Calculated properties

compound & symmetry & system & method & volume [Å³/atom] & expt. \\
\hline
monoclinic Si$_{2}$GeO$_{6}$ & C2, no. 5 & -1.6% biaxial strain in the (010) plane & MACE-MPA-0 (machine-learned potential) & 13.3 & - \\
monoclinic InBiS$_{3}$ & P2$_{1}$/m, no. 11 & - & PET-OMat-S (machine-learned potential) & 26.5 & - \\
monoclinic ordered PtSi$_{0.75}$Ge$_{0.25}$ & Pm, no. 6 & +3% biaxial strain in the (001) plane & DFT (PBE) & 16.2 & - \\
monoclinic MgNaBO$_{3}$ & C2/c, no. 15 & +1% uniaxial strain along [100] & CHGNet 0.3.0 (machine-learned potential) & 10.4 & unstrained MgNaBO3 (C2/c): volume = 10.02 Å³/atom (295 K, diffraction) \\
trigonal SnMgO$_{2}$ & P3m1, no. 156 & - & SevenNet-0 (machine-learned potential) & 15.7 & - \\
B-Ta$_{2}$O$_{5}$ & - & -1.2% biaxial strain in the (001) plane & r2SCAN meta-GGA & 11.9 & unstrained Ta2O5 (Pmmm): volume = 12.73 Å³/atom (diffraction) \\
hexagonal BiMn & P6$_{3}$/mmc, no. 194 & +2.4% biaxial strain in the (0001) plane & DFT (PBEsol) & 22.3 & unstrained BiMn (P63/mmc): volume = 24.50 Å³/atom (diffraction) \\
tetragonal Li$_{2}$AuAsS$_{4}$ & P$\bar{4}$2m, no. 111 & - & PET-OMat-S (machine-learned potential) & 21.3 & - \\
monoclinic VTaGe$_{2}$Si$_{2}$ & Cm, no. 8 & - & DFT (PBE) & 14.9 & - \\
beta-ZnPd & P4/mmm, no. 123 & - & DFT (PBE) & 14.5 & volume = 14.06 Å³/atom (diffraction) \\
cubic AlNb$_{6}$Sb & Pm$\bar{3}$, no. 200 & +1% uniaxial strain along [111] & DFT (PBE) & 18.1 & - \\
orthorhombic CuGe$_{2}$N$_{3}$ & Cmc2$_{1}$, no. 36 & - & DFT (PBE) & 11.7 & - \\
rhombohedral AlAg & R$\bar{3}$m, no. 166 & - & DFT-LDA & 15.8 & - \\
tetragonal InBSb$_{2}$ & P$\bar{4}$m2, no. 115 & - & r2SCAN+D3(BJ) & 25.6 & - \\
tetragonal NaInO & P4/mmm, no. 123 & - & RPBE & 18.7 & - \\
trigonal AlGa$_{2}$N$_{3}$ & P3m1, no. 156 & P3m1 order with 33% unlike pairs & WC & 11.2 & - \\
trigonal Co$_{2}$Mn & P$\bar{3}$m1, no. 164 & at 5 GPa & DFT-LDA & 9.6 & - \\
trigonal MnCuBaF$_{6}$ & P$\bar{3}$1c, no. 163 & - & PBE+U & 16.5 & - \\
rutile VO$_{2}$ & P4$_{2}$/mnm, no. 136 & -2.4% biaxial strain in the (110) plane & DFT (PBEsol) & 9.3 & unstrained VO2 (P42/mnm): volume = 9.77 Å³/atom (diffraction) \\
FeNiB & Ima2 & at 4 GPa & DFT (PBEsol) & 8.6 & - \\
cubic Pt$_{7}$Cu & Fm$\bar{3}$m, no. 225 & -0.5% uniaxial strain along [110] & PET-OMAD-S (machine-learned potential) & 14.6 & unstrained Pt7Cu (Fm-3m): volume = 14.77 Å³/atom (diffraction) \\
monoclinic ZrHfCN & P2/m, no. 10 & P2/m order with 67% unlike pairs & SevenNet-l3i5 (machine-learned potential) & 12.4 & - \\
cubic GaMn$_{3}$N & Pm$\bar{3}$m, no. 221 & - & DFT-LDA & 10.1 & volume = 11.85 Å³/atom (diffraction) \\
cubic OsMoTa$_{2}$ & Fm$\bar{3}$m, no. 225 & +1.5% biaxial strain in the (001) plane & DFT (PBEsol) & 16.3 & - \\